NiFe [R-3m] by GGA-PBEsol -> magnetic moment 1.60 μ_B/atom; vs measured: Fe0.5Ni0.5 (alloy, Fm-3m): saturation moment per atom = 1.69 μB (experimental value quoted from Swartzendruber et al.)
tetragonal PbTiO$_{3}$ [#99] by MACE-MPA-0 (machine-learned potential) -> elastic stiffness constant C$_{44}$ 32.95 GPa, VRH Poisson's ratio 0.263, isotropic aggregate V$_{P}$ 4.302 km/s, polycrystalline shear wave velocity 2.439 km/s, θ$_{D}$^el 331.7 K; vs measured: C44 = 69 GPa (tetragonal), Poisson's ratio = 0.2 (perovskite, ceramic, approximate), Debye temperature = 337 K (polycrystal, calorimetric, specific heat)
monoclinic HfPtS$_{4}$ [#10], ε$_{biax}$ = -0.75% in the (100) plane by LAK -> calculated VBM–CBM gap 1.09 eV
HgZn3Te4 [P3m1], +3% biaxial strain in the (11-20) plane by Stillinger-Weber (force field) -> atomic volume 30.4 Å³ per atom
hexagonal Pd$_{2}$Na [#194], ε$_{biax}$ = -2.4% in the (0001) plane by PET-MAD-S 1.6 (machine-learned potential) -> E$_{strain}$ 12.10 meV atom⁻¹, average in-plane stress (tensile positive) -4.825 GPa
Ti2VMoSi8 [C222] by GGA-PBEsol -> electronic density of states near the Fermi level (within about 0.4 eV) 0.382 states/eV per atom
orthorhombic NbSnO$_{4}$ [#65], under an applied pressure of 3 GPa by vdW-DF2 -> atomic volume 13.5 Å³ per atom
tetragonal Cu$_{2}$In$_{5}$ [#139] by GGA-PBE -> lattice parameter a 3.249 Å, lattice parameter c 29.18 Å, D$_{calc}$ 7.561 g/cm3, mean nearest-neighbor separation 2.973 Å, minimum first-shell distance around In 2.856 Å, longest center-to-vertex distance in the In coordination polyhedron 3.472 Å
Zr2Fe3Ge [P63/mmc] by WC -> calculated VBM–CBM gap 0.00 eV
tetragonal SrMgF$_{4}$ [#123] by GGA-PBEsol -> formation energy per atom -3.55 eV atom⁻¹
rhombohedral CaAl$_{2}$HfO$_{6}$ [#155], under an applied pressure of 3 GPa by GGA-PBEsol -> lattice parameter a 5.197 Å, lattice parameter c 12.43 Å, D$_{calc}$ 6.316 g/cm3, mean nearest-neighbor separation 1.927 Å, minimum first-shell distance around O 1.850 Å, longest center-to-vertex distance in the O coordination polyhedron 2.040 Å
MnCoB2 [Amm2] by GGA-PBE -> D$_{calc}$ 6.974 g/cm3, mean nearest-neighbor separation 1.972 Å, lattice parameter a 2.983 Å, unit-cell parameter b 2.931 Å, lattice parameter c 7.380 Å, ⟨d⟩ from the Mn site to its 7 NNs 2.149 Å